compound & space group & experimental value & theory & volume [Å³ per atom] \\
\hline
orthorhombic Ga2Al3P5 & Imm2, orthorhombic & - & MACE-MPA-0 (machine-learned potential) & 20.8 \\
triclinic Al3InAs4 & P1, triclinic & - & GGA-PBEsol & 24.0 \\
orthorhombic GdSr2O4 & Pbam, orthorhombic & - & GGA-PBEsol & 15.7 \\
orthorhombic NiCo2W3Ti6 & Cmmm, orthorhombic & - & PET-OMat-S (machine-learned potential) & 14.7 \\
tetragonal Fe4DySi2 & P42/mnm, tetragonal & - & SevenNet-0 (machine-learned potential) & 13.4 \\
ZrIr2Co & C2/m & - & r2SCAN+rVV10 & 14.5 \\
tetragonal AlCo2W & P4/mmm, tetragonal & - & r2SCAN+rVV10 & 11.9 \\
rock-salt MgS & Fm-3m & volume = 17.61 Å³/atom (diffraction) & MACE-MPA-0+D3(BJ) (machine-learned potential) & 17.0 \\
orthorhombic bromine monochloride (BrCl) & Cmcm, orthorhombic & - & rev-vdW-DF2 & 28.3 \\
trigonal TiCuNaF6 & P312, trigonal & - & GGA-PBEsol & 12.1 \\
Sr2Au3Ga & Pmm2 & - & GGA-PBEsol & 24.4 \\
triclinic Hg3As2Cl2 & P-1, triclinic & - & HSE06+D3 & 29.7 \\
tetragonal CuAu4 & I4/mmm, tetragonal & - & MACE-MPA-0 (machine-learned potential) & 16.9 \\
rhombohedral Tl2YRbI6 & R3, rhombohedral & - & r²SCAN & 48.9 \\
orthorhombic AuAg5La2Ca & Amm2, orthorhombic & - & PET-OMat-S (machine-learned potential) & 24.8 \\
orthorhombic In6AgZnAu4Y4Ca2 & Imm2, orthorhombic & - & r2SCAN+SOC & 22.8 \\
rhombohedral AlMo4Nb2Ti & R-3m, rhombohedral & - & r²SCAN & 16.1 \\
SrPtIn & Pnma & - & MACE-MPA-0 (machine-learned potential) & 25.3 \\
cubic RhAsTe & P213, cubic & - & r2SCAN+D3(BJ)+SOC & 19.6 \\
Hf5ZrAl2C2 & Amm2 & - & PET-OMat-S (machine-learned potential) & 17.5 \\
trigonal VMnKF6 & P312, trigonal & - & GGA-PBEsol & 15.9 \\
orthorhombic perovskite sodium iron trifluoride & - & NaFeF3 (Cmcm): volume = 11.95 Å³/atom (300 K, diffraction) & HSE & 12.4 \\
orthorhombic AlPd2 & Pnma, orthorhombic & - & MEAM (force field) & 13.6 \\
orthorhombic MoCrNb & Imma, orthorhombic & - & GGA-PBEsol & 15.1 \\
RuAlGa & Fdd2 & - & TM & 13.7 \\
SnGeSi4 & I-4m2 & - & PET-OMat-S (machine-learned potential) & 23.2 \\
monoclinic ScLuGe2 & Pm, monoclinic & - & GGA-PBEsol & 19.5 \\
monoclinic Mg2TeS5 & C2/c, monoclinic & - & GGA-PBEsol & 21.4 \\
cubic TiZrSrBaO6 & F-43m, cubic & - & rigid-ion Morse (force field) & 13.4 \\
orthorhombic Cd2BeO3 & Cmc21, orthorhombic & - & GGA-PBEsol & 12.0 \\
hexagonal AlAuNb4C2 & P-6m2, hexagonal & - & GGA-PBEsol & 14.5 \\
rhombohedral bismuth indate (BiInO3) & R3c, rhombohedral & BiInO3 (Pna21): volume = 13.99 Å³/atom (diffraction) & r2SCAN+D3(BJ) & 14.3 \\